compound & space group & case & functional & mean atomic volume [Å³/atom] & experiment \\
\hline
HfTiCN & P$\bar{6}$m2 & - & PBEsol & 10.8 & - \\
CaCu$_{2}$Ag$_{2}$ & I4/mmm & - & PBEsol & 18.1 & - \\
AgCuSc$_{2}$S$_{4}$ & I$\bar{4}$2m & - & HISS & 22.6 & - \\
BeCuAgGeSe$_{4}$ & I$\bar{4}$ & - & r2SCAN & 21.7 & - \\
Sn$_{3}$Ge$_{8}$C & P3m1 & - & GFN1-xTB (tight binding) & 24.2 & - \\
SrCaAuZn & Amm2 & - & PET-OMAD-S (machine-learned potential) & 27.1 & - \\
NiAuIn$_{4}$ & P4/mmm & - & OFR2 & 21.1 & - \\
beta-Sn & I41/amd & -1.2% uniaxial strain along [100] & PBEsol & 26.9 & unstrained Sn (I41/amd): volume = 27.06 Å³/atom (298 K, diffraction) \\
TiPdNiGa & F$\bar{4}$3m & - & r2SCAN & 13.8 & - \\
La₂PtNiN & P4/mmm & - & HSE06 & 19.6 & - \\
NiCu$_{3}$ & Cmmm & - & rSCAN & 11.2 & - \\
ZrAuGa & F$\bar{4}$3m & - & LDA & 19.6 & - \\
MgVSi & P4/nmm & at 4 GPa & LDA & 15.1 & - \\
ZrScRu$_{2}$Co$_{4}$C$_{2}$ & I4/mmm & - & r²SCAN+rVV10 & 11.8 & - \\
Pt3Au6ZnHg2 & Cmm2 & -1% biaxial strain in the (100) plane & HSE06 & 17.1 & - \\
TiNbGaAl & Pmmm & (100) in-plane biaxial strain of -2% & HSE06 & 15.7 & - \\
HfNiBi & F$\bar{4}$3m & - & mBEEF & 19.4 & - \\
TiAl$_{2}$ & Cmcm & - & LAK & 16.2 & TiAl2 (Cmmm): volume = 16.09 Å³/atom (diffraction) \\
TeSe2 & C2 & -2% uniaxial strain along [010] & r²SCAN+D3(BJ) & 28.8 & - \\
ZrNi$_{2}$P$_{2}$ & I4/mmm & (100) in-plane biaxial strain of +1% & r²SCAN+rVV10 & 13.0 & - \\
In$_{2}$B$_{5}$P$_{3}$As$_{4}$ & R3m & - & r2SCAN & 16.3 & - \\
CrTiHfN$_{3}$ & Imm2 & - & PET-OMat-S (machine-learned potential) & 10.2 & - \\
ordered Sc$_{0.5}$In$_{0.5}$N & Pmmn & uniaxial strain ε = -3% along [001] & r2SCAN & 11.9 & - \\
In$_{3}$BSb$_{4}$ & I$\bar{4}$2m & - & HSE06 & 29.8 & - \\
ordered Zr$_{0.5}$Ti$_{0.5}$CuSi$_{2}$ & P4mm & - & PBEsol & 14.2 & - \\
MgGe$_{2}$ & R$\bar{3}$m & - & MACE-MPA-0 (machine-learned potential) & 21.1 & - \\
In3Se2S2 & C2/m & - & r2SCAN & 24.0 & - \\
Cd$_{2}$Zn$_{5}$S$_{7}$ & R3m & - & r2SCAN & 21.1 & - \\
Ga$_{3}$AlN$_{3}$Sb & R3m & - & PBEsol & 14.7 & - \\
Sr2ZrTiO6 & C2/m & +0.8% biaxial strain in the (001) plane & rMS-RPBEl & 13.5 & - \\
BeCdSn$_{2}$SbAs$_{3}$ & Cm & (001) in-plane biaxial strain of -2.4% & SevenNet-0 (machine-learned potential) & 27.0 & - \\
SnGe$_{2}$C & Pmm2 & - & HSE06 & 19.0 & - \\